Simulation summary

Ba2BiTaO6 in P4/mmm, at 16 GPa
functional: PET-OMat-S (machine-learned potential)
volume: 15 Å³/atom

δ′-niobium nitride in P63/mmc, started as NiAs type
functional: r2SCAN meta-GGA
volume: 11 Å³/atom
observed: volume 10.55 Å³/atom (diffraction)

rocksalt potassium hydride
functional: PET-OMat-S+D3(BJ) (machine-learned potential)
volume: 22 Å³/atom
observed: volume 23.15 Å³/atom (diffraction)

LuCoGe2O7 in Cmme
functional: PBE+U
volume: 11 Å³/atom

CaAl2HfO6 in P4/mmm
functional: r2SCAN meta-GGA
volume: 10 Å³/atom

GeSc2Se2Te2 in I-4m2, +0.75% uniaxial strain along [100]
functional: r2SCAN meta-GGA
volume: 27 Å³/atom

ordered Zr0.25Ti1.75N in Amm2
functional: RPBE
volume: 13 Å³/atom

Pb2TeS in R-3m, +3% biaxial strain in the (0001) plane
functional: PET-OMat-S (machine-learned potential)
volume: 32 Å³/atom

HfTi3Si8 in C222, -1.2% biaxial strain in the (001) plane
functional: DFT (PBE)
volume: 14 Å³/atom

ordered W0.5Mo0.5Te2 in P-6m2
functional: DFT-LDA
volume: 24 Å³/atom

CsCl-type TiZn
functional: revPBE
volume: 16 Å³/atom

cubic perovskite barium zirconate
functional: DFT-LDA
volume: 14 Å³/atom
observed: volume 14.73 Å³/atom (diffraction)

Pb3GeSe4 in P4/mmm
functional: DFT-LDA
volume: 26 Å³/atom

YAgSTe in Pmm2
functional: r2SCAN meta-GGA
volume: 26 Å³/atom

L12 Ni3Fe in Pm-3m, +2.4% biaxial strain in the (001) plane
functional: CHGNet 0.3.0 (machine-learned potential)
volume: 11 Å³/atom
observed: unstrained Ni3Fe (Pm-3m): volume 11.14 Å³/atom (diffraction)

Rb2Pd3Te4 in Fddd
functional: DFT (PBE)
volume: 33 Å³/atom